Computed values

r2SCAN+U predicts that Ag2F8Ni (P21/c) has a highest spin moment in any atom-centred sphere of 1.71 Bohr magnetons, a mean spin-splitting energy over the uppermost 1 eV of the occupied bands of 0.014 eV and a splitting between spin-up and spin-down bands averaged over the bottom 1 eV of empty states of 0.014 eV.

r²SCAN gives MnCr2S4 (C2/m) a highest spin moment in any atom-centred sphere of 4.23 Bohr magnetons. Measurements on MnCr2S4 (Fd-3m) find an ordered moment of 4.7 μB (for Mn, at 4.2 K, by neutron diffraction).

r²SCAN predicts that InNb2Ti3 (P4/mmm) has a highest spin moment in any atom-centred sphere of 0.98 Bohr magnetons.

r2SCAN+U+rVV10 gives tolbachite (copper dichloride) a highest spin moment in any atom-centred sphere of 0.58 Bohr magnetons. Experiment gives CuCl2 (C2/m) an ordered moment of 0.5 μB (for Cu, at 2 K, by neutron diffraction, on a powder).

r²SCAN gives Nb2FeAl3 (P63/mmc) a highest spin moment in any atom-centred sphere of 2.32 Bohr magnetons, a mean spin-splitting energy over the uppermost 1 eV of the occupied bands of 0.042 eV, a splitting between spin-up and spin-down bands averaged over the bottom 1 eV of empty states of 0.050 eV, a max. current spin polarization P_max of 0.0 % and an E(best non-AM order) − E(best AM order) of 45 meV per magnetic atom.

r2SCAN+U gives CoGeNa2O4 (Pmn21) a highest spin moment in any atom-centred sphere of 2.49 Bohr magnetons and an E(best non-AM order) − E(best AM order) of -1.4 meV per magnetic atom. Measurements on CoGeNa2O4 (phase not stated) find an ordered moment of 3 μB (for Co, 1.2 K).

r²SCAN gives Li3MnN3Sr (R-3) a highest spin moment in any atom-centred sphere of 1.70 Bohr magnetons.

r2SCAN+U+rVV10 predicts that VBr3 (vanadium tribromide) (C2/c) has a highest spin moment in any atom-centred sphere of 1.79 Bohr magnetons.

r²SCAN gives NpSn3 (Pm-3m) a highest spin moment in any atom-centred sphere of 3.84 Bohr magnetons. When NpSn3 (Pm-3m) is measured, the ordered moment is 0.3 μB (AuCu3 type, for Np, Mössbauer resonance).

r2SCAN+U predicts that FeO8Ta2Zn2 (C2/c) has a highest spin moment in any atom-centred sphere of 3.44 Bohr magnetons.

r2SCAN+rVV10 predicts that Tl3USn2S6 (C2/m) has a highest spin moment in any atom-centred sphere of 1.24 Bohr magnetons.

r2SCAN+rVV10 predicts that Mn2PtSe6 (C2/m) has a highest spin moment in any atom-centred sphere of 3.24 Bohr magnetons.

r²SCAN predicts that AgCFeY2 (P4/mmm) has a highest spin moment in any atom-centred sphere of 2.03 Bohr magnetons.

r2SCAN+U predicts that HfO6Sr2V (C2/m) has a highest spin moment in any atom-centred sphere of 0.78 Bohr magnetons.

r²SCAN gives Co2CuPt9 (P4/mmm) a highest spin moment in any atom-centred sphere of 2.33 Bohr magnetons.

r2SCAN+rVV10 predicts that C6H4Cl2N2NiO (P2/c) has a highest spin moment in any atom-centred sphere of 1.59 Bohr magnetons, a mean spin-splitting energy over the uppermost 1 eV of the occupied bands of 0.005 eV, a splitting between spin-up and spin-down bands averaged over the bottom 1 eV of empty states of 0.006 eV and an E(best non-AM order) − E(best AM order) of 0.2 meV per magnetic atom.

r2SCAN+U+rVV10 gives GaCrF3 (P-1) a highest spin moment in any atom-centred sphere of 2.90 Bohr magnetons.

r2SCAN+U predicts that monoclinic FeAsO4 (P21/c) has a highest spin moment in any atom-centred sphere of 3.90 Bohr magnetons and an E(best non-AM order) − E(best AM order) of -11 meV per magnetic atom. Experiment gives it an ordered moment of 4.01 μB (for Fe, 4.2 K, time-of-flight neutron powder diffraction).

r2SCAN+U+rVV10 predicts that Br6CsKMo (P312) has a highest spin moment in any atom-centred sphere of 1.63 Bohr magnetons.

r²SCAN gives CoCuHfZr (Amm2) a highest spin moment in any atom-centred sphere of 1.05 Bohr magnetons.

r²SCAN gives GdPdSb2 (P4/nmm) a highest spin moment in any atom-centred sphere of 7.12 Bohr magnetons.

r²SCAN gives Fe6Ge3Y2 (P-62m) a highest spin moment in any atom-centred sphere of 2.84 Bohr magnetons.

r2SCAN+U predicts that Fe(SO4)F (iron(III) sulfate fluoride) (P-1) has a highest spin moment in any atom-centred sphere of 4.04 Bohr magnetons. Measurements on Fe(SO4)F (C2/c) find an ordered moment of 4.32 μB (for Fe, 2 K, neutron powder diffraction).

r2SCAN+U gives BaNi2Sc8O15 (Cmc21) a highest spin moment in any atom-centred sphere of 1.68 Bohr magnetons, a mean spin-splitting energy over the uppermost 1 eV of the occupied bands of 0.015 eV and a splitting between spin-up and spin-down bands averaged over the bottom 1 eV of empty states of 0.012 eV.

r²SCAN predicts that Nb2Co3Si (P63/mmc) has a highest spin moment in any atom-centred sphere of 0.64 Bohr magnetons.

r²SCAN gives FeIr6Zn (P4/mmm) a highest spin moment in any atom-centred sphere of 3.18 Bohr magnetons.

r2SCAN+rVV10 gives Tl3Bi2NpTe6 (C2/m) a highest spin moment in any atom-centred sphere of 3.84 Bohr magnetons.

r2SCAN+U gives Fe2Sn(PO4)3 (R-3c) a highest spin moment in any atom-centred sphere of 3.99 Bohr magnetons, a mean spin-splitting energy over the uppermost 1 eV of the occupied bands of 0.001 eV, a splitting between spin-up and spin-down bands averaged over the bottom 1 eV of empty states of 0.004 eV and an E(best non-AM order) − E(best AM order) of 15 meV per magnetic atom.

r2SCAN+U predicts that F4NiZn (Cmmm) has a highest spin moment in any atom-centred sphere of 1.75 Bohr magnetons.

r²SCAN gives LiO8Os2Rb (C2/m) a highest spin moment in any atom-centred sphere of 0.29 Bohr magnetons.

r²SCAN gives C2SSbV4 (P-6m2) a highest spin moment in any atom-centred sphere of 0.69 Bohr magnetons.

r2SCAN+U gives CoF4Rb (P-1) a highest spin moment in any atom-centred sphere of 3.05 Bohr magnetons.